Simulation summary

r2SCAN meta-GGA predicts that monoclinic Ga₄TiO₈ (C2/m) has a volume of 11.2 Å³ per atom.
r2SCAN+rVV10 gives monoclinic MnAsSe₄ (C2/m) a volume of 22.3 Å³ per atom.
r2SCAN meta-GGA predicts that orthorhombic Cs₂AgVS₄ (Fddd) has a volume of 31.6 Å³ per atom. When Cs2AgVS4 (Fddd) is measured, the volume is 30.87 Å³/atom (diffraction).
r2SCAN meta-GGA predicts that monoclinic Zr₄BN₃ (C2/m) has a volume of 12.7 Å³ per atom.
r2SCAN meta-GGA predicts that orthorhombic SrB₄S₇ (Pmn2₁) has a volume of 16.2 Å³ per atom.
r2SCAN meta-GGA gives rhombohedral PrAuGa₂ (R3̄m) a volume of 20.3 Å³ per atom.
r2SCAN meta-GGA gives orthorhombic CdInCrS₄ (Imma) a volume of 21.3 Å³ per atom.
r2SCAN meta-GGA gives orthorhombic RuIr₃O₈ (Immm) a volume of 10.6 Å³ per atom.
r2SCAN+rVV10 gives monoclinic Cs₃HTe₂ (P2₁/c) a volume of 43.0 Å³ per atom.
r2SCAN+rVV10 gives Cu2ZnIn2S5 (Cm) a volume of 20.6 Å³ per atom.
r2SCAN meta-GGA predicts that monoclinic TaNbSe₃ (P2₁/m) has a volume of 20.6 Å³ per atom.
HSE06 hybrid DFT gives cubic ordered Cd₀.₂₅Zn₀.₇₅S (P4̄3m) a volume of 21.3 Å³ per atom.
r2SCAN+D4 predicts that trigonal Bi₇ZnGe₈Te₂₀ (P3m1) has a volume of 31.1 Å³ per atom.
DFT (PBEsol) predicts that Y2Zr2N3 (C2/m) has a volume of 15.1 Å³ per atom.
r2SCAN+D4 gives Sb2PSe2 (C2/m) a volume of 25.9 Å³ per atom.
r2SCAN meta-GGA predicts that cubic Na₂Ba₆Ni (Fm3̄m) has a volume of 53.8 Å³ per atom.
rev-vdW-DF2 gives orthorhombic SnO (Cmce) a volume of 18.1 Å³ per atom. In experiments on SnO (P4/nmm), the volume is 17.48 Å³/atom (diffraction).
r2SCAN meta-GGA gives Li3AlH6 (R-3) a volume of 8.7 Å³ per atom. When it is measured, the volume is 8.94 Å³/atom (diffraction).
r2SCAN+rVV10 gives tetragonal AgZn₂InTe₄ (I4̄) a volume of 30.6 Å³ per atom.
r2SCAN meta-GGA predicts that monoclinic Ca₂TiIrO₆ (P2₁/c) has a volume of 11.3 Å³ per atom.
r2SCAN meta-GGA predicts that orthorhombic Mg₂SnSe₄ (Pnma) has a volume of 25.4 Å³ per atom.
r2SCAN meta-GGA predicts that monoclinic Fe₅Ga (C2/m) has a volume of 12.0 Å³ per atom.
HSEsol gives α-GeTe a volume of 26.5 Å³ per atom. When GeTe (Fm-3m) is measured, the volume is 26.81 Å³/atom (diffraction).
r2SCAN meta-GGA predicts that tetragonal UMn₂Ge₂ (I4/mmm) has a volume of 18.2 Å³ per atom. When it is measured, the volume is 17.12 Å³/atom (diffraction).
r2SCAN meta-GGA predicts that Sc5As4S (Immm) has a volume of 20.0 Å³ per atom.
r2SCAN+rVV10 gives tetragonal BaMg₂In₂ (I4/mmm) a volume of 29.5 Å³ per atom.
HSE06 hybrid DFT gives monoclinic BiMg₄Al₃Cr₄S₁₆ (P2/m) a volume of 19.6 Å³ per atom.
r2SCAN meta-GGA gives TmNiIr (Imma) a volume of 15.9 Å³ per atom.
revTPSS predicts that Dy2Co2Ga (Immm) has a volume of 17.5 Å³ per atom.
HSE06+D3 gives tetragonal KLiTe (P4/nmm) a volume of 27.3 Å³ per atom. When it is measured, the volume is 30.12 Å³/atom (diffraction).
r2SCAN meta-GGA gives hexagonal Y₂Zn₂Te (P6̄m2) a volume of 24.4 Å³ per atom.
r2SCAN meta-GGA gives tetragonal Fe₅Ni₄ (I4/mmm) a volume of 11.3 Å³ per atom.